DFT results

formula & space group & case & functional & remark & volume [Å³ per atom] & expt. \\
\hline
In2Sb2S3Te3 & P2/m & - & r2SCAN+D3(BJ) & - & 27.4 & - \\
MoH3F3 & R3m & at 12 GPa & rev-vdW-DF2 & - & 7.6 & - \\
Pb$_2$HgS$_2$Cl$_2$ & C2/m, No. 12 & - & DFT-PBEsol & - & 28.5 & - \\
NS$_2$ & Im$\bar{3}$, No. 204 & - & HSE06+D3(BJ) & - & 20.3 & - \\
sodium yttrium oxide (NaYO$_2$) & R$\bar{3}$m, No. 166 & - & DFT-HSE06 & - & 13.8 & NaYO2 (C2/c): volume 13.62 Å³/atom (diffraction) \\
copper mercury titanium sulfide (Cu$_2$HgTiS$_4$) & I$\bar{4}$2m, No. 121 & uniaxial [100] strain of +2.25% & SevenNet-l3i5 (machine-learned potential) & - & 20.7 & - \\
MoCo$_3$SiGe$_3$ & P1, No. 1 & at 5 GPa & PET-OMat-S (machine-learned potential) & - & 12.8 & - \\
magnesium manganese oxide (Mg$_6$MnO$_8$) & Fm$\bar{3}$m, No. 225 & - & DFT-PBEsol & - & 9.8 & - \\
V-Al compound V$_3$Al & Cmcm, No. 63 & - & DFT-PBEsol & - & 13.4 & - \\
Ca-Pt-Ni compound Ca$_2$PtNi$_3$ & R$\bar{3}$m, No. 166 & - & DFT-PBEsol & - & 15.6 & - \\
TaPtS$_3$Se & P3m1, No. 156 & - & r2SCAN+rVV10 & - & 20.1 & - \\
niobium tungsten boride (NbWB$_2$) & Amm2, No. 38 & - & DFT-PBEsol & doubtful: it relaxed to a cell whose proportions differ from the given one's by over 8% & 10.7 & - \\
C14H8S2 & P21/c & - & DFT (LDA) & - & 10.0 & volume 11.02 Å³/atom (123 K, diffraction) \\
Zr-Co-Cu compound Zr$_2$Co$_2$Cu & Immm, No. 71 & - & DFT-PBEsol & - & 14.9 & - \\
Pb3Sn2SSe4 & R3m & - & DFT-PBEsol & - & 27.0 & - \\
Cd2Sn2SeS3 & I4/mmm & - & PET-MAD-S 1.6 (machine-learned potential) & - & 23.1 & - \\